DFT results

hexagonal Fe3Sn by r2SCAN meta-GGA -> bulk modulus 117 GPa
ordered AgInTe0.5Se1.5 in C2 by r²SCAN+rVV10 -> bulk modulus 51 GPa
LiFeCr4O8 in F-43m by r²SCAN+U -> bulk modulus 173 GPa
CaPbSr in Pnma by r2SCAN meta-GGA -> bulk modulus 30 GPa
Mo2GaC MAX phase in P63/mmc by r2SCAN meta-GGA -> bulk modulus 204 GPa
Ba3Ga3O14Si2Ta in P321 by r2SCAN meta-GGA -> bulk modulus 101 GPa
AsIn3Se6 in P-1 by r²SCAN+rVV10 -> bulk modulus 26 GPa
Mn3PdS6 in C2/m by r2SCAN meta-GGA -> bulk modulus 71 GPa
A15 IrV3 by r2SCAN meta-GGA -> bulk modulus 257 GPa
phenacite-type Ge3N4 by DFT (PBEsol) -> bulk modulus 187 GPa [lab value: bulk modulus 218 GPa (β)]
O8V2Zn3 in P-1 by r²SCAN+U -> bulk modulus 77 GPa [lab value: O8V2Zn3 (Cmce): bulk modulus 120 GPa (298 K, X-ray diffraction)]
Ba5BiGa5 in P-6m2 by r2SCAN meta-GGA -> bulk modulus 32 GPa
SrCa3O4 in Cmmm by r2SCAN meta-GGA -> bulk modulus 110 GPa
C3Hf8N4 in C2/m by r2SCAN meta-GGA -> bulk modulus 246 GPa
CrPS2Se2 in C2/m by r²SCAN+rVV10 -> bulk modulus 30 GPa
2H delafossite CuFeO2 by r2SCAN meta-GGA -> bulk modulus 160 GPa [lab value: CuFeO2 (3-layer polytype, R-3m): bulk modulus 156 GPa (powder, high-pressure XRD to 10 GPa)]